* CaCo2As2 (space group I4/mmm, tetragonal): PBEsol N(E) within ~0.2 eV of E_F 0.566 states/eV per atom, spin polarisation near the Fermi level 22.47 %, maximum local spin moment 0.596 μB; vs expt.: ordered moment 0.37 μB (for Co, 10 K, saturation magnetisation)